Crystal  Symmetry  Case  lab value  Method  Remark  Result
ZnGeAsP  I212121  -  -  hybrid DFT (HSE06)  -  net magnetic moment 0.00 μB per atom
Ta4Ru  I4/m  -  -  DFT (r2SCAN)  -  root-mean-square Fermi velocity 5.50 10⁵ m/s; plasma frequency along a 4.68 eV; plasma frequency along b 4.68 eV; plasma frequency along c 5.94 eV
intermetallic BaPd2Bi  Pmmn, #59  -  -  r²SCAN+rVV10  -  formation energy -0.67 eV per atom
ZnRuO4 (zinc ruthenium oxide)  P2/c, #13  -  -  DFT (r2SCAN)  -  free path beyond which half of the heat is carried at 300 K by the Boltzmann equation in r2SCAN 17.2 nm; share of the heat-carrying phonons' scattering that is by four-phonon collisions at 300 K by the Boltzmann equation in r2SCAN 6.5 %; share of the lattice thermal conductivity in r2SCAN at 300 K that is left in grains of 50 nm 68.1 %
Mg2SnGeN4  Pmn21  -  -  r²SCANh, of the electrons alone, at long wavelengths  -  birefringence 0.140; refractive index 2.205
intermetallic VTcAl  I4mm, #107  -  -  DFT (r2SCAN)  -  net magnetic moment 0.00 μB per atom
Sc4Ni2InSi4 (scandium nickel indium silicide)  C2/m, #12  -  -  r²SCAN with the coupling to phonons  -  Sommerfeld coefficient γ in r2SCAN 10.70 mJ/(mol K²)
monoclinic CuO  C2/c  -  volume = 9.85 Å³/atom (diffraction)  r²SCAN+U  -  volume 10.6 Å³ per atom
PtAlO4 (platinum aluminum oxide)  Cmmm, #65  temperature: 300, mass of: Pt, mass: 27.0  -  Boltzmann equation in r²SCAN, with Pt's mass set to 27  without scattering by electrons; metallic, and in good metals electrons carry most of the heat; the lattice part leaves out scattering by electrons, so may be too high  lattice thermal conductivity along b at 300 K by the Boltzmann equation in r2SCAN, with one element's mass changed 36.96 W/(m K); lattice thermal conductivity along c at 300 K by the Boltzmann equation in r2SCAN, with one element's mass changed 97.61 W/(m K)
GaAsO4  C2221, #20  -  -  DFT (r2SCAN)  -  lattice thermal conductivity along a at 300 K by the Boltzmann equation in r2SCAN 3.27 W/(m K); lattice thermal conductivity along b at 300 K by the Boltzmann equation in r2SCAN 3.43 W/(m K); lattice thermal conductivity along c at 300 K by the Boltzmann equation in r2SCAN 5.59 W/(m K); free path beyond which half of the heat is carried at 300 K by the Boltzmann equation in r2SCAN 29.9 nm; mean lattice thermal conductivity with one isotope of each element at 300 K by the Boltzmann equation in r2SCAN 4.10 W/(m K); share of the heat-carrying phonons' scattering that is by four-phonon collisions at 300 K by the Boltzmann equation in r2SCAN 39.7 %
Zr2CuAl5  Pbam  -  -  DFT (r2SCAN)  -  depth of absorption at 30.4 nm by TDDFT 15.7 nm; depth of absorption at 58.4 nm by TDDFT 68.6 nm; reflectance at 30.4 nm by TDDFT 0.97 %; reflectance at 58.4 nm by TDDFT 3.51 %
Bi2MgSnO6  R3  -  -  hybrid DFT (HSE06)  -  lattice thermal conductivity along a at 300 K by the Boltzmann equation in HSE06 3.74 W/(m K); lattice thermal conductivity along b at 300 K by the Boltzmann equation in HSE06 3.74 W/(m K); lattice thermal conductivity along c at 300 K by the Boltzmann equation in HSE06 3.81 W/(m K); free path beyond which half of the heat is carried at 300 K by the Boltzmann equation in HSE06 51.0 nm; mean lattice thermal conductivity with one isotope of each element at 300 K by the Boltzmann equation in HSE06 3.77 W/(m K); share of the heat-carrying phonons' scattering that is by four-phonon collisions at 300 K by the Boltzmann equation in HSE06 11.6 %